DFT results

CaLaNiCu (space group Amm2) by PBEsol → polycrystalline transverse sound velocity 1.884 km s⁻¹, elastic-constant Debye temperature T_D 223.5 K
NaMg2InSe4 (space group No. 121), (100) face, t_film = 12.5 Å by PBEsol+D3 (remark: doubtful: it includes the strain energy of another functional's geometry) → surface energy per unit area 0.79 J m-2
Sb2SeTe2, free-standing 2D crystal by r2SCAN → ionisation energy 5.31 eV
ordered MoS1.25Se0.5Te0.25 (space group No. 156), P dopant on a S site (site 3 of 5), substitution level 1/15 by r2SCAN+D3(BJ) (remark: doubtful: the k-mesh, or the interpolation on it, may be too coarse) → average bond length at the dopant site (3 nearest neighbors) 2.432 Å
Rb2LiVO4 (space group Cmc21), neutral Rb vacancy (7-fold site), 32-atom cell by DD-RSH-CAM → calculated largest gap near E_F 3.455 eV, net spin magnetic moment per cell 1 μ_B, largest local magnetic moment (spin contribution) 0.583 μ_B; vs experiment: undoped Rb2LiVO4 (orthorhombic Cmc21): band gap = 3.8 eV (powder, UV-vis-NIR diffuse reflectance)
rock-salt SnTe (space group No. 225), Tl dopant on a Sn site, substitution level 1/16 by r2SCAN (remark: doubtful) → energy of substitution -0.07 eV
MoZn3 (space group No. 194), (0001) face, t_film = 15.5 Å by optB86b-vdW → work function Φ 4.62 eV
NbNi2 (space group I4/mmm), (001) surface, 3.9 Å film by HSE06 → work function Φ 5.02 eV
MgB7 (space group Imma), Hg substituting for B (site 1 of 5), 1 in 28 by LAK (remark: doubtful: it includes the strain energy of another functional's geometry) → energy of substitution 8.83 eV
GaAl2P3 (space group No. 157), (10-10) face, t_film = 5.8 Å by HSEsol → ionisation energy 6.25 eV
2H-InAs by TASK → CBM effective mass 0.04 m_0; vs experiment: InAs (phase not stated): electron mass = 0.023 m_e (78 K, extrapolated to zero magnetic field from 10-60 kG, cyclotron resonance)
ordered Ba0.125Ca0.375Sr0.5Cd (space group No. 160) by HSE06 → average volume per atom 37.5 A^3/atom